{"compound": "NaAgCr3O7", "space_group": "Fmmm, orthorhombic", "method": "r2SCAN", "largest spin moment on one atom [μB]": 2.420}
{"compound": "InGa2AlO6", "space_group": "Cm", "system": "+2% uniaxial strain along [010]", "method": "PBEsol", "energy relative to the unstrained cell [meV/atom]": 3.312, "uniaxial stress, positive in tension [GPa]": 4.738}
{"compound": "Zr6Mn7Ga8Ge8", "space_group": "I4/mmm, tetragonal", "method": "PBE", "energy of formation [eV/atom]": -0.3}
{"compound": "WMoS4", "system": "two-dimensional structure, uniaxially strained in-plane by +3%, normal to a shortest lattice vector", "method": "HSE06", "calculated smallest direct gap [eV]": 2.200}
{"compound": "alpha-cristobalite-type carbon dioxide", "system": "P = 9 GPa", "method": "GW (G0W0@PBE)", "calculated smallest direct gap [eV]": 9.891}
{"compound": "Cd2GeSiN4", "space_group": "P2_1, monoclinic", "method": "PET-OMAD-S (machine-learned potential)", "volume [Å³/atom]": 12}
{"compound": "WNbS3Se", "space_group": "P3m1, trigonal", "system": "constrained to the WVS3Se lattice", "method": "PBE+D3(BJ)", "density of states within about 0.2 eV of the Fermi level [states/eV per atom]": 0.432}
{"compound": "manganese monotelluride (MnTe)", "space_group": "P6_3/mmc, hexagonal", "system": "[0001], [1-100] shear strain component = +1.5%", "method": "LDA (VWN)", "remark": "doubtful", "density of states within about 0.2 eV of the Fermi level [states/eV per atom]": 0.464}
{"compound": "In2Al2As2SbP", "space_group": "P1, triclinic", "system": "P1 ordered phase, 67% dissimilar pairs", "method": "LAK", "calculated band gap [eV]": 1.4}
{"compound": "BaCaSn2O6", "space_group": "P4/mmm, tetragonal", "system": "constrained to the BaPbSn2O6 lattice", "method": "r2SCAN", "mean distance to the nearest neighbour [Å]": 2.210, "mean distance from the Ca site to its 12 nearest neighbours [Å]": 2.864}
{"compound": "Cs2CuNbSe4", "space_group": "Fddd, orthorhombic", "system": "P = 0.5 GPa", "method": "PBEsol", "longest distance from Se to its first shell of neighbours [Å]": 2.415, "change in volume [%]": -2.898}
{"compound": "Cu2AuIn", "space_group": "F-43m, cubic", "system": "P = 12 GPa", "method": "SevenNet-l3i5 (machine-learned potential)", "volume [Å³/atom]": 15}
{"compound": "Ti4AlN3 MAX phase", "system": "-3% uniaxial strain parallel to [0001]", "experimental value": "unstrained Ti4AlN3 (P63/mmc): volume = 11.33 Å³/atom (diffraction)", "method": "GFN1-xTB (tight binding)", "volume [Å³/atom]": 10}
{"compound": "Re2MoO9", "space_group": "P4/mmm, tetragonal", "method": "LDA", "lattice constant a [Å]": 3.754, "lattice constant c [Å]": 11.27, "density [g/cm³]": 6.399, "mean distance to the nearest neighbour [Å]": 1.868, "shortest distance from Mo to its first shell of neighbours [Å]": 1.877, "longest distance from Mo to its first shell of neighbours [Å]": 1.905}
{"compound": "ZnSbAsO", "space_group": "P4/nmm, tetragonal", "system": "P = 3 GPa", "method": "LDA", "density of states within about 0.2 eV of the Fermi level [states/eV per atom]": 0.136}
{"compound": "TaRhCo2", "space_group": "P4/mmm, tetragonal", "system": "biaxially strained by +0.75% in the (100) plane", "method": "PET-OMat-S (machine-learned potential)", "volume [Å³/atom]": 13}
{"compound": "Hf3Ti4N7", "space_group": "Immm, orthorhombic", "system": "[100], [010] shear strain component = +2.4%", "method": "PBE", "density of states within about 0.4 eV of the Fermi level [states/eV per atom]": 0.389, "energy relative to the unstrained cell [meV/atom]": 2.780, "shear stress [GPa]": 3.502}
{"compound": "K5AgSe3", "space_group": "P-62m, hexagonal", "system": "biaxially strained by -0.75% in the (0001) plane", "method": "PBEsol", "energy relative to the unstrained cell [meV/atom]": 0.737, "mean in-plane stress, positive in tension [GPa]": -0.414}
{"compound": "zinc-blende CdSe", "space_group": "F-43m", "experimental value": "band gap = 1.7 eV (zincblende, 300 K)", "method": "r2SCAN", "calculated band gap [eV]": 1.0}
{"compound": "Y2NiAlO6", "space_group": "R-3", "system": "-2% biaxial strain in the (0001) plane", "method": "PBEsol", "volume [Å³/atom]": 10}
{"compound": "Ge3Sn", "space_group": "P3m1, trigonal", "method": "r2SCAN+rVV10", "volume [Å³/atom]": 26}
{"compound": "magnesium metagermanate (MgGeO3)", "space_group": "R32, rhombohedral", "experimental value": "MgGeO3 (Pbca): optical gap = 5.68 eV (polycrystal, 295 K, diffuse reflectance)", "method": "SCAN", "calculated band gap [eV]": 3.3}
{"compound": "HgMgSnSe2S2", "space_group": "C2, monoclinic", "method": "GLLB-SC", "hole mass (harmonic mean over directions) [m_e]": 0.532}
{"compound": "GaAlPSb", "space_group": "R3m", "system": "-1.5% biaxial strain in the (0001) plane", "method": "rSCAN", "remark": "doubtful", "density of states within about 0.2 eV of the Fermi level [states/eV per atom]": 0.014}